With r2SCAN, we obtain for LaPdGe (Imm2) a density of 8.05 g/cm³, an energy above competing phases of 7 meV/atom, a cohesive energy of 4.98 eV/atom and a states at Fermi level of 0.37 per eV per atom. With r²SCAN+rVV10, we obtain for ThPt3Al2 (P6/mmm) a density of 13.60 g/cm³, an energy above competing phases of 103 meV/atom, a cohesive energy of 6.44 eV/atom and a states at Fermi level of 0.47 per eV per atom. With GW (G₀W₀@r²SCAN), we obtain for Cs2SnBr2Cl4 (I4/mmm) (start: r²SCAN) a calculated band gap of 4.58 eV. As measured, RbIO3 (R3m) has a band gap of 4.0 eV (powder). Calculations on RbIO3 (I-43m) with HSE06 yield a calculated band gap of 4.01 eV. Calculations on DyNiB4 (I4/mmm) with r2SCAN yield a volume of 9.9 Å³/atom. With HSE06, we obtain for TlCu3Se2 (C2/m) a calculated least direct gap of 1.15 eV and a density of 7.54 g/cm³. When CrO2 (P42/mnm) is measured, the saturation magnetisation is 0.615 T (rutile, 293 K). Calculations on rutile CrO2 with r2SCAN yield a largest atomic moment of 1.83 μB, a magnetisation of 0.83 T, a size of the spin polarisation at Fermi level of 100 % and a lead of parallel spins over the best other order of 49 meV per magnetic atom. Calculations on BeAl2S4 (I-4) with r²SCAN, with faces that PET-OMat relaxed and DFT didn't yield a formation energy of a 5 nm particle, from slabs that a learned potential alone relaxed of -1.156 eV per atom. With r²SCAN+rVV10, we obtain for a (010) slab of BaAc2Pd2Pt (Cmcm) a work function of 1.97 eV. With r2SCAN, we obtain for a (10-14) slab of YBO3 (R-3c) a surface energy of 0.92 J/m2. With r2SCAN, we obtain for Ac2Pt (Pnma) a density of 10.91 g/cm³, an energy above competing phases of 80 meV/atom, a cohesive energy of 5.06 eV/atom and a states at Fermi level of 1.01 per eV per atom. With r2SCAN, we obtain for W2NiB2 (Immm) a formation energy of -0.46 eV/atom. When Er2FeSi2 (C2/m) is measured, the volume is 18.53 Å³/atom (diffraction). Calculations on Er2FeSi2 (C2/m) with r2SCAN yield a volume of 18.7 Å³/atom. With r2SCAN, we obtain for the (001) surface of Pt13Cu2Zn5 (P2/m) a surface energy of 1.37 J/m2. Calculations on tantalum-doped WS2 with a dopant concentration of 10^20.7 cm⁻³, grown at 1100 °C and anion share 0.55 with VASP (PBEsol with hybrid band edges) (remark: an upper limit) yield a log10 of the compensating charge per cm³ of 12. Calculations on Hg3Te2 (P-3m1) with r2SCAN yield a formation energy of 0.00 eV/atom.